Calculated properties

Q: What does r²SCAN give for Ti3ZnO (space group Pm-3m, cubic)?
A: The theoretical density is 5.47 g/cm3, the E_compound − E_competing phases is 66 meV atom⁻¹, the cohesion energy is 4.91 eV/atom and the total density of states (TDOS) at EF is 0.40 per eV per atom.

Q: What does optB86b-vdW give for TlNbOI4 (space group C2, monoclinic)?
A: The calculated band gap Eg is 0.44 eV.

Q: What does derived from HSE06, and from the study of doping limits (r²SCAN+rVV10, against HSE06's band edges) give for LiSi2N3 (space group Cmc2_1, orthorhombic)?
A: The energy span from the hole-doping limit to the electron-doping limit is 4.02 eV.

Task: estimate the HSE result for HgZn3Se4 (space group P-43m).
Answer: calculated band gap Eg 1.61 eV

Task: estimate the r²SCAN, without spin-orbit coupling, over all directions result for AgCuAl2O4 (space group P-6m2, hexagonal).
Answer: conduction-band effective mass 0.88 mₑ

Task: estimate the r²SCAN result for Ca3Ga2O6 (space group P2_1/c, monoclinic).
Answer: theoretical density 3.55 g/cm3, E_compound − E_competing phases 71 meV atom⁻¹ and cohesion energy 5.31 eV/atom

Q: What does HSE give for Ra2WO5 (space group P1, triclinic)?
A: The total magnetic moment per atom is 0.00 μB per atom.

Q: What does r²SCAN+rVV10 give for Ba3Hf2O7 (space group I4/mmm, tetragonal)?
A: The enthalpy of formation is -3.59 eV/atom.

Task: estimate the RPBE result for W2Si (space group Fddd, orthorhombic).
Answer: RPBE adsorption energy of CO -1.948 eV

Q: What does r²SCAN give for W54F (space group P-4m2, tetragonal) (spin polarisation off)?
A: The atomic volume is 15.8 Å³/atom.

Task: estimate the r²SCAN+rVV10 result for Zr8In (space group Cmcm, orthorhombic).
Answer: theoretical density 6.79 g/cm3, E_compound − E_competing phases 67 meV atom⁻¹, cohesion energy 5.68 eV/atom and total density of states (TDOS) at EF 0.80 per eV per atom

Q: What does r²SCAN give for LiMgRhGa (space group F-43m, cubic)?
A: The atomic volume is 14.4 Å³/atom.

Q: What does r²SCAN+U give for MgVO2 (space group I4_1/amd, tetragonal)?
A: The max. atomic moment is 2.19 μB, the saturation magnetization is 0.00 T and the FM stabilisation energy against the most favourable competing order is -228 meV per magnetic atom.

Task: estimate the r²SCAN+rVV10 result for Zn2ScSbO6 (space group R3, rhombohedral).
Answer: total magnetic moment per atom 0.00 μB per atom

Q: What does GGA-PBEsol give for the (210) surface of TiRhSn (space group F-43m)?
A: The surface energy γ is 1.35 J/m2.

Task: estimate the vdW-DF3-opt2 result for the (0001) Pb2Bi2Te5 surface (space group P-3m1, trigonal).
Answer: valence band maximum below the vacuum level 5.64 eV

Task: estimate the r²SCAN+U result for CaAg2O4 (space group I4_1/a, tetragonal).
Answer: atomic volume 12.7 Å³/atom

Q: What does r²SCAN give for the (2 1 0) HfMoSi surface (space group Pnma, orthorhombic)?
A: The adsorption energy of intact NH3 (r²SCAN) is -1.25 eV.

Task: estimate the DD-RSH-CAM with spin-orbit coupling result for Cs2GeTe3O12 (space group R-3m, rhombohedral).
Answer: calculated band gap Eg 4.02 eV

Task: estimate the r²SCAN+U+rVV10 result for the (001) surface of BaV3O8 (space group P21/m).
Answer: valence band maximum below the vacuum level 4.54 eV

Task: estimate the DFT-LDA result for YAl3N4 (space group Cm, monoclinic).
Answer: modulus of rigidity 60 GPa and elastic modulus (E) 161 GPa

Task: estimate the r²SCAN result for Ba2Hf3O8 (space group C2/m, monoclinic).
Answer: ε_elec from r2SCAN 3.63

Task: estimate the r²SCAN+rVV10 result for Pt3Bi4Te2 (space group P2_1, monoclinic).
Answer: bulk elastic modulus 99 GPa

Q: What does r²SCAN give for Y3NiTe (space group C2/m, monoclinic)?
A: The modulus of rigidity is 30 GPa and the elastic modulus (E) is 76 GPa.

Q: What does the study of a defect (r²SCAN+rVV10, against HSE06's band edges) give for interstitial Cd in Bi3Te2S (space group P-3m1)?
A: The defect formation energy for a midgap Fermi level, minimized over the allowed atomic chemical potentials is 1.08 eV and the ΔEf of the interstitial (EF at mid-gap, μ of the pure element) is 0.25 eV.

Q: What does r²SCAN give for cadmium niobate (space group Fd-3m, cubic)?
A: The atomic volume is 12.8 Å³/atom.
Experimentally, it has a volume of 12.67 Å³/atom (diffraction).

Task: estimate the r²SCAN+rVV10 result for interstitial Ag in ordered InAs0.5P0.5 (space group P-4m2, tetragonal).
Answer: ΔV_rel(Ag_i) 22.0 Å^3 and change in the cell's net magnetic moment due to a single silver interstitial 0.00 μB

Task: estimate the the study of adsorption in HSE06 (starting from r²SCAN's structures) result for the (10-10) La3ZnAlS7 surface (space group P6_3, hexagonal).
Answer: energy of adsorption of CO from the Heyd–Scuseria–Ernzerhof (HSE06) functional -0.33 eV

Task: estimate the GGA-PBEsol result for the (0 0 1) Hf2Ge surface (space group I4/mcm, tetragonal).
Answer: surface energy γ 2.29 J/m2

Q: What does r²SCAN+rVV10 give for Ba3Cd2In3 (space group Cmcm, orthorhombic) (remark: the magnetic order is undecided)?
A: The total magnetic moment per atom is 0.06 μB per atom.

Task: estimate the r²SCAN result for Hg3BeS4 (space group I-42m, tetragonal).
Answer: atomic volume 22.4 Å³/atom

Q: What does r²SCAN give for silicon dissolved at low concentration in Hf5CN4 (space group R-3m, rhombohedral)?
A: The solution enthalpy ΔH_sol of silicon is 2.20 eV, the dissolution energy of silicon at saturation is 2.75 eV and the V(cell with one Si solute) − V(pristine cell) is 13.6 Å^3.